Formula; Symmetry; Case; Theory; Remark; Electron affinity (EA) [eV]; measured
indium gallium antimonide In2GaSb3; No. 44; (010) face, 13.8 Å film; PBE; -; 4.19; -
indium scandium aluminum oxide InScAl2O6; No. 14; (001) face, 10.3 Å film; PBEsol; -; 5.26; -
WSSe; No. 160; freestanding sheet, 2 layers; PBE+D3(BJ); doubtful; 3.27; -
rubidium gold sulfide RbAuS; No. 63; (100) face, 9.9 Å film; PW91; -; 2.25; -
zincblende AlAs(110) surface; No. 216; 10.0 Å film; PBE; -; 4.36; AlAs (F-43m): electron affinity 3.5 eV (approximate value)
zirconium sulfide ZrS2; -; neutral V_Zr in a sheet, 36-atom cell; LDA; -; 5.49; -
LaNO4(110) surface; No. 141; 10.0 Å film; PBE; -; 2.97; -
Co2SbAsS2(001) surface; No. 4; 5.7 Å film; PW91; -; 4.48; -
ordered Hf0.75Zr0.25S2; No. 12; freestanding sheet, 1 layer; PBE+D3(BJ); -; 5.21; -
ZnSb2O6; P42/mnm; (100) surface, 7.0 Å film; PBEsol; -; 6.49; -
ordered Ga0.5Al0.5P(11-20) surface; No. 156; 5.8 Å film; r2SCAN; -; 4.50; -
hexagonal-diamond Ge; P63/mmc; (10-10) surface, 10.4 Å film, hydrogen-capped; PBE; -; 3.06; -
cubic GaP(110) surface; -; 13.5 Å film; PBE+D3(BJ); -; 4.37; electron affinity 3.74 eV ((110) face, photoemission ionisation energy less the band gap)
In4GaP2As3; Imm2; (100) surface, 4.2 Å film; r2SCAN; -; 3.82; -
HfCaO2F2(11-20) surface; No. 160; 3.7 Å film; HSE06@PBE; -; 1.22; -
cadmium selenide CdSe; -; film, in (110) orientation,, about 9 Å thick, with Te for the outermost Se; PBE; -; 4.02; -
C(111) surface; No. 227; 4.1 Å film, hydrogen-capped; PBE; -; 1.06; -
CaCN2; R-3m; (11-20) surface, 5.6 Å film; r2SCAN; -; 1.29; -
ZnPbSSe(10-10) surface; No. 186; 6.8 Å film; PBE; -; 3.37; -
ordered In0.5Al0.5N(100) surface; No. 33; 8.6 Å film; r2SCAN; -; 4.08; -
GaCrS2Br2; No. 25; freestanding sheet, 2 layers; HSE06; doubtful; 5.22; -
ordered SnS0.5Se0.5(11-20) surface; No. 166; 8.3 Å film; MS2; -; 3.81; -
orthorhombic Ca2Ge(010) surface; -; 9.6 Å film; HSE06; -; 2.56; -
indium telluride InTe; No. 160; freestanding sheet, 2 layers; SCAN; doubtful; 4.09; -